Calculated properties

Calculations on the neutral Va_{Te} defect in Cu₂Mg₃As₂Te (space group P4/mmm, #123) (periodic cell with 32 atoms) with DFT-PBEsol yield a density of states within about 0.4 eV of the Fermi energy of 0.316 states/eV per atom.

Calculations on the (001) surface of magnesia (MgO) (space group Fm3̄m, #225) (8.4 Å thin film) with HSE06@PBE yield an ionisation energy of 6.50 eV. Experimentally, MgO (Fm-3m) has an ionisation energy of 6.7 eV (MIES).

Calculations on AlCuPt(010) (space group Ima2, #46) (6.5 Å thin film) with RPBE (remark: doubtful: it includes the strain energy of another functional's geometry) yield a surface energy per unit area of 1.17 J/m2.

With r²SCAN+rVV10, we obtain for SnPbSTe(112̄0) (space group R3m, #160) (6.5 Å thin film) an E_vac − E_CBM of 4.01 eV.

Calculations on AlAuFeMn (space group F4̄3m, #216) with DFT-PBEsol yield a density of states within about 0.4 eV of the Fermi energy of 0.556 states/eV per atom, a spin polarization P close to the Fermi level of 16.36 % and a largest on-site spin moment of 3.091 Bohr magnetons.

With RPBE, we obtain for Al₃Sb₂P(100) (space group I4̄m2, #119) (10.6 Å thin film) (remark: doubtful: it includes the strain energy of another functional's geometry) a surface energy per unit area of 0.49 J/m2.

Calculations on the Sn_{Bi} defect (site 1 of 2) in GeBi₂Sb₂Se₇ (space group P3m1, #156) (on 1 of 6 sublattice sites) with DFT (r2SCAN) yield a calculated energy of the lowest unoccupied state relative to the highest occupied state of 0.000 eV.

Calculations on the Cl_{Se} defect in MoSSe (space group P6̄m2, #187) (on 1 of 8 sublattice sites) with hybrid DFT (HSE06) yield a calculated largest gap near E_F of 0.950 eV, a calculated energy of the lowest unoccupied state relative to the highest occupied state of 0.000 eV, a total spin magnetic moment of the cell of 1 Bohr magnetons and a largest on-site spin moment of 0.232 Bohr magnetons. In the lab, MoSSe (Janus 1H monolayer, P3m1) shows an optical gap of 1.75 eV (monolayer, 77 K, photoluminescence).